Computed values

At the an optimally tuned hybrid level, monoclinic NiP$_2$ (single point on the r2SCAN geometry) shows a computed bandgap of 0.8 eV. Experimentally, it has an optical gap of 0.73 eV (300 K, direct).
At the r²SCAN0 level, sphene (CaTiSiO$_5$) (space group C2/c) shows a unit cell dimension a of 6.543 angstrom, a b lattice parameter of 8.651 angstrom, a lattice parameter c of 6.995 angstrom and a β angle of 113.81 deg.
At the MS2 level, alunite (KAl$_3$(SO$_4$)$_2$(OH)$_6$) shows a G$_{iso}$ of 50.4 GPa, an isotropic Young's modulus of 118 GPa, an isotropic Poisson's ratio of 0.174, an elastic stiffness c11 of 186 GPa, an elastic stiffness c12 of 46.4 GPa and an elastic stiffness c13 of 23.0 GPa.
At the rev-vdW-DF2 level, LiCa3OsO6 (space group R-3c) shows a spin contribution to the Os magnetic moment of 1.20 μ_B. In the lab, it shows an ordered moment of 2.2 μB (for Os, neutron powder diffraction).
According to HSE06+D3, TiOCl (space group Pmmn) has a computed bandgap of 2.3 eV. Measurements on it find a band gap of 1.8 eV (bulk).
At the MS2 level, Nb$_2$CAs MAX phase shows an elastic stiffness c33 of 366 GPa, an elastic stiffness c44 of 178 GPa and an elastic stiffness c66 of 117 GPa.
According to vdW-DF-cx, ThSi (space group Pnma) has a unit cell dimension a of 7.924 angstrom, a b lattice parameter of 4.098 angstrom and a lattice parameter c of 5.858 angstrom. In the lab, ThSi (Pnma) shows a = 7.88, b = 4.15, c = 5.89 Å (diffraction, on the paper's own axes).
At the SCAN level, B20 PtAl (space group P213) shows a cell volume per atom of 14 Å³ per atom.